| compound | symmetry | system | functional | result | observed |
|---|---|---|---|---|---|
| CsBi3Se5 | Pnma | - | vdW-DF-cx | volume 32.1 Å³ per atom | volume = 32.86 Å³/atom (293 K, diffraction) |
| B20 OsSi | - | single point on the r2SCAN geometry | G₀W₀@r2SCAN | calculated smallest direct band-gap energy E_g,dir 0.84 eV | band gap = 0.34 eV (cubic FeSi type, 300 K) |